Calculated properties

## CNNi8 (P4/mmm)
DFT-PBEsol results
near-Fermi-level density of states (DOS, window half-width ≈ 0.2 eV): 1.507 states/eV per atom
spin polarisation of the electronic states near the Fermi level: -34.83 %
maximum atom-resolved spin moment: 0.635 μB

## NaH (Fm-3m), -2.4% uniaxial strain along [001]
PBE+D3(BJ) results
static relative permittivity: 8.6

## Cu3Ni3Sn2 (Pm), pressure: 5 GPa
MACE-MPA-0 (machine-learned potential) results
V/N: 13.1 Å³/atom

## AgClO4Pb4 (P4/n)
rev-vdW-DF2 results
lattice parameter a: 8.252 Å
unit-cell parameter c: 6.301 Å
theoretical density: 8.019 g/cc
nearest-neighbor distance averaged over all atoms: 2.296 Å
minimum distance from Pb to its nearest neighbors: 2.242 Å
maximum distance from Pb to its first-shell neighbors: 2.290 Å
experiment: a = 8.197, c = 6.257 Å (diffraction)

## CrGe2MoTe6, nanosheet, uniaxial strain of +2% in the sheet plane, transverse to the shortest primitive vector, no Poisson relaxation
PW91 results
magnetization M: 0.60 Bohr magnetons per atom

## Ba3Al2Si2 (Immm)
PET-MAD-S 1.6 (machine-learned potential) results
heat of formation: -0.47 eV atom⁻¹

## ZrSi7C8 (Pm)
PET-OMAD-S (machine-learned potential) results
V/N: 11.0 Å³/atom

## CoGePd (P4/nmm)
AM05 results
heat of formation: -0.36 eV atom⁻¹

## orthorhombic Cu2GeMnS4, +3% shear, axes [001] and [100]
DFT-PBE results
nearest-neighbor distance averaged over all atoms: 2.297 Å
minimum distance from Cu to its nearest neighbors: 2.299 Å
maximum distance from Cu to its first-shell neighbors: 2.331 Å

## CdGeMgO6Pb (R3)
DFT (r2SCAN) results
me*: 0.23 mₑ

## TaMoS4 (P-6m2), -1.2% biaxial strain in the (0001) plane
vdW-DF-cx results
near-Fermi-level density of states (DOS, window half-width ≈ 0.2 eV): 0.389 states/eV per atom

## O9Pb3Ti2Zr (P4mm), under biaxial strain of -1% in the (001) plane
DFT-PBEsol results
V/N: 13.1 Å³/atom